Calculated properties

Crystal, Space group, observed, Method, Remark, Highest Γ-point phonon frequency [1/cm]
GaS, "Pnnm, #58", "GaS (hexagonal layered, P63/mmc): highest zone-centre phonon 360 cm⁻¹ (300 K, Raman spectroscopy)", DFT-PBEsol, without LO-TO splitting, 389